DFT results

| Crystal | Space group | Case | Theory | Remark | Result | expt. |
|---|---|---|---|---|---|---|
| tetragonal Au2PdIn | No. 123 | biaxially strained by -3% in the (001) plane | PET-MAD-S 1.6 (machine-learned potential) | without LO-TO splitting | top zone-centre optical mode 174 cm-1 | - |
| tetragonal TiNb3Co4 | No. 123 | biaxially strained by +2% in the (001) plane | PW91 | - | computed band gap 0.00 eV | - |
| InAlSb2 | P3m1 | - | PBEsol | - | conduction-band effective mass 0.03 mₑ | - |
| trigonal potassium fluorotitanate | No. 164 | [11-20]–[1-100] shear strain: +3% | PBEsol | - | static k value 9.9 | - |
| monoclinic WMoS3Se | No. 8 | (100)-plane biaxial strain: -3%, cell clamped out of plane | GFN1-xTB (tight binding) | doubtful | conduction-band effective mass 0.71 mₑ | - |
| 2H-SiGe | - | (0001)-plane biaxial strain: +3%, cell clamped out of plane | Tersoff (force field) | without LO-TO splitting | top zone-centre optical mode 423 cm-1 | Si0.5Ge0.5 (diamond-type random alloy, Fd-3m): highest zone-centre phonon 490 cm⁻¹ (film, 300 K, Raman scattering) |
| orthorhombic PdNi3Si8 | No. 65 | - | PET-OMat-S (machine-learned potential) | without LO-TO splitting | top zone-centre optical mode 361 cm-1 | - |
| L12 LuAl3 | No. 221 | biaxially strained by +1% in the (001) plane | WC | doubtful | mean Fermi velocity ⟨vF⟩ 7.062 10⁵ m/s | - |